{"formula": "CsCdNpTe3", "sg": "Cmcm", "xc": "r2SCAN+rVV10", "volume [Å³/atom]": 38}
{"formula": "Co6RhPt", "sg": "P-6m2", "xc": "DFT (r2SCAN)", "volume [Å³/atom]": 12}
{"formula": "AgAu3Sn", "sg": "Cmcm", "xc": "DFT (r2SCAN)", "volume [Å³/atom]": 19}
{"formula": "C6H18O6P3RuS6", "sg": "C2/c", "xc": "r2SCAN+rVV10", "volume [Å³/atom]": 12, "observed": "volume = 12.72 Å³/atom (298 K, diffraction)"}
{"formula": "Ba3ScSb3", "sg": "P2_1/c", "xc": "r2SCAN+rVV10", "volume [Å³/atom]": 41}
{"formula": "Ba2LuPaO6", "sg": "Fm-3m", "xc": "DFT (r2SCAN)", "volume [Å³/atom]": 17}
{"formula": "Cs3Ba2CeO6", "sg": "C2/m", "xc": "DFT (r2SCAN)", "volume [Å³/atom]": 22}
{"formula": "La2RhGa5", "sg": "Cmcm", "xc": "DFT (r2SCAN)", "volume [Å³/atom]": 21}
{"formula": "AgV3O8", "sg": "C2/m", "xc": "DFT (r2SCAN)", "volume [Å³/atom]": 14}
{"formula": "Au5Bi4", "sg": "I4/mmm", "xc": "DFT (r2SCAN)", "volume [Å³/atom]": 24}
{"formula": "Cs5Cu3I2Cl6", "sg": "Cmcm", "xc": "r2SCAN+rVV10", "volume [Å³/atom]": 32, "observed": "volume = 33.86 Å³/atom (300 K, diffraction)"}
{"formula": "LaY14In", "sg": "Amm2", "xc": "DFT (r2SCAN)", "volume [Å³/atom]": 33}
{"formula": "ScTi5", "sg": "C2/c", "xc": "DFT (r2SCAN)", "volume [Å³/atom]": 18}
{"formula": "Ba4ZnIn", "sg": "P4/mmm", "xc": "r2SCAN+rVV10", "volume [Å³/atom]": 45}
{"formula": "ZrAu6Zn", "sg": "C2/m", "xc": "DFT (r2SCAN)", "volume [Å³/atom]": 18}
{"formula": "Y10Sb3Te3", "sg": "P-62m", "xc": "r2SCAN+rVV10", "volume [Å³/atom]": 27}
{"formula": "YV2Si2", "sg": "I4/mmm", "xc": "DFT (r2SCAN)", "volume [Å³/atom]": 17}
{"formula": "Ca4Cu3Ag", "sg": "Pmm2", "xc": "DFT (r2SCAN)", "volume [Å³/atom]": 24}
{"formula": "Mg2NbIn4", "sg": "I4/mmm", "xc": "DFT (r2SCAN)", "volume [Å³/atom]": 23}
{"formula": "HoGa3", "sg": "P6_3/mmc", "xc": "DFT (r2SCAN)", "volume [Å³/atom]": 19, "observed": "volume = 18.78 Å³/atom (diffraction)"}
{"formula": "Na3LaNp2Se6", "sg": "C2/m", "xc": "r2SCAN+rVV10", "volume [Å³/atom]": 27}
{"formula": "ScCr2B6", "sg": "P6/mmm", "xc": "DFT (r2SCAN)", "volume [Å³/atom]": 8}
{"formula": "C7H4O3Pb", "sg": "P2_1/c", "xc": "r2SCAN+rVV10", "volume [Å³/atom]": 11}
{"formula": "MnCo2AuN", "sg": "P4/mmm", "xc": "DFT (r2SCAN)", "volume [Å³/atom]": 12}